Q: What does PBE+D3(BJ) give for CaFCl [P63/mmc] (-1% biaxial strain in the (11-20) plane)?
A: The mean atomic volume is 18.0 Å^3/atom.
As measured, unstrained CaFCl (P4/nmm) has a volume of 17.23 Å³/atom (diffraction).